DFT results

HSE06 gives GaAlN2 in P4/mmm (at 3 GPa) (remark: without LO-TO splitting) a top optical phonon of 690 cm⁻¹.
HSE06 predicts that TlInMo₂O₈ in P3̄m1, no. 164 (remark: without LO-TO splitting) has a top optical phonon of 1009 cm⁻¹.
HSE06 gives BaHgSn in P-6m2 (remark: without LO-TO splitting) a top optical phonon of 138 cm⁻¹.
PBEsol predicts that Bi₂PS in R3̄m, no. 166 (remark: without LO-TO splitting) has a top optical phonon of 222 cm⁻¹.
PBEsol predicts that Ca2ZrSnN4 in P2/m (at 6 GPa) (remark: without LO-TO splitting) has a top optical phonon of 630 cm⁻¹.
PET-OMat-S (machine-learned potential) predicts that NbAs₂ in C2/m, no. 12 (+3% biaxial strain in the (100) plane, other dimensions held) (remark: without LO-TO splitting) has a top optical phonon of 241 cm⁻¹. Experiment gives unstrained NbAs2 (monoclinic, C2/m) a highest zone-centre phonon of 300 cm⁻¹ (single crystal, 10 K, polarized Raman scattering).
PET-OMAD-S (machine-learned potential) predicts that Sc₂AlN₃ in Pmmn, no. 59 (remark: without LO-TO splitting) has a top optical phonon of 710 cm⁻¹.
PBEsol gives In₅Al₂P₄As₃ in R3m, no. 160 (+2.4% biaxial strain in the (0001) plane, other dimensions held) (remark: without LO-TO splitting) a top optical phonon of 413 cm⁻¹.
PET-MAD-S 1.6 (machine-learned potential) predicts that TiIrGe in F-43m (remark: without LO-TO splitting) has a top optical phonon of 223 cm⁻¹.
r²SCAN predicts that TiIrCu in Cmcm, no. 63 (remark: without LO-TO splitting) has a top optical phonon of 289 cm⁻¹.
PBEsol predicts that AgCd₂AlTe₄ in I4̄2m, no. 121 (at 1.5 GPa) (remark: without LO-TO splitting) has a top optical phonon of 309 cm⁻¹.
PET-OMat-S (machine-learned potential) predicts that Ca₃MgCu₂ in P4/mmm, no. 123 (remark: without LO-TO splitting) has a top optical phonon of 197 cm⁻¹.
r²SCAN gives pyrochlore Sc2Si2O7 in Fd-3m (at 2 GPa) (remark: without LO-TO splitting) a top optical phonon of 888 cm⁻¹.
PET-OMAD-S+D3(BJ) (machine-learned potential) predicts that TaS₂H in R3m, no. 160 (remark: without LO-TO splitting) has a top optical phonon of 1533 cm⁻¹.
PET-MAD-S 1.6 (machine-learned potential) gives Pb₃Sn₂Se₄Te in R3m, no. 160 (remark: doubtful: the cell's symmetry or starting geometry may have kept it from a lower structure; without LO-TO splitting) a top optical phonon of 162 cm⁻¹.
PET-MAD-S 1.6+D3(BJ) (machine-learned potential) gives CO₂ in P4₂/mnm, no. 136 (at 4 GPa) (remark: without LO-TO splitting) a top optical phonon of 2309 cm⁻¹. Measurements on CO2 (alpha-CO2 (cubic), Pa-3) find a highest zone-centre phonon of 2344 cm⁻¹ (film, 65 K, infrared transmission spectroscopy).